HSE06+D3(BJ) gives In₂Ga₂STe₃ [P3m1, trigonal] a cell volume per atom of 29.0 Å³/atom.
In experiments on TaNi2 (I4/mmm), the volume is 13.23 Å³/atom (diffraction). AM05 gives TaNi₂ [P6/mmm, hexagonal] a cell volume per atom of 12.6 Å³/atom.
MACE-MPA-0 (machine-learned potential) gives InGaBP₃ [P3m1, trigonal] (ε_biax = -0.5% in the (0001) plane) a cell volume per atom of 19.3 Å³/atom.
GGA-PBEsol predicts that Lu2HfN3 [P-3m1] has a cell volume per atom of 12.3 Å³/atom.